delafossite CrPdO2 (+2.4% [0001]/[1-100] shear strain) was studied in PBE (remark: not the ground state), where its computed band gap E_g equals 0.00 eV. Measurements on unstrained CrPdO2 (delafossite, paramagnetic, R-3m) find a band gap of 0 eV (metallic, no gap). zinc-blende BP (F-43m) was studied in rSCAN, where its mean atomic volume equals 11.6 Å³ per atom. In the lab, it shows a volume of 11.77 Å³/atom (diffraction). Within PBE, B2 PtZr (remark: doubtful) is found to have an average v_F of 5.539 10⁵ m/s. Within PBE, ErPtBi (F-43m) is found to have a net magnetic moment μ of 0.91 Bohr magnetons per atom. Within MACE-MPA-0 (machine-learned potential), Pd2Co2Fe (I4/mmm) (remark: without LO-TO splitting) is found to have an ω_max(Γ) of 209 cm^-1. Pb6S5Se (C2/m) was studied in PET-OMat-S (machine-learned potential) (remark: without LO-TO splitting), where its ω_max(Γ) equals 215 cm^-1. Ni3Co2Si10 (R-3m) was studied in MACE-MPA-0 (machine-learned potential), where its elastic stiffness constant C44 equals 53.29 GPa. Within PBE, SnBaPCl (R3m) (remark: doubtful: it includes the strain energy of another functional's geometry) is found to have an enthalpy of formation of -1.17 eV per atom. TiSc2SrO6 (R32) was studied in BLYP, where its enthalpy of formation equals -3.36 eV per atom. Within PBEsol, PtSeTe (P3m1) (+2.4% strain along the [11-20] axis, no transverse cell relaxation) is found to have an average distance from each atom to its closest neighbor of 2.600 Å, a min. Te–1NN distance of 2.647 Å and a d_max from Te to its first coordination shell of 2.663 Å. Co3IrGeSi3 (R3) was studied in r2SCAN, where its lowest zone-centre optic mode frequency (negative when imaginary) equals 135.4 cm^-1. Al3Ga4As6P (I-4m2) was studied in PBEsol, where its electron band mass equals 0.09 mₑ.